First-principles data

Experimentally, FeCaSi2O6 (C2/c) has a bulk modulus of 118 GPa (single crystal, single-crystal X-ray P-V data to 9.97 GPa). r2SCANh predicts that hedenbergite (FeCaSi₂O₆) has a B0 of 120 GPa.
HSE06 hybrid DFT gives 1:2 ordered perovskite Ta₂MgBa₃O₉ (remark: of the electrons alone, at long wavelengths) a refractive index (RI) of 2.01 and a refractive index anisotropy (Δn) of 0.0203.
In experiments on NaMgF3 (Pnma), the bulk modulus is 75.6 GPa (single crystal, Brillouin scattering). PBE0 predicts that NaMgF3 (Pnma) has a B0 of 74 GPa.
PBE0 predicts that BaZnF4 (Cmc21) has a G_iso of 25.8 GPa, a polycrystalline Young's modulus E of 67.8 GPa, an isotropic Poisson ratio ν of 0.315, an elastic stiffness constant C11 of 132 GPa, an elastic stiffness constant C12 of 42.7 GPa and an elastic stiffness constant C13 of 66.1 GPa.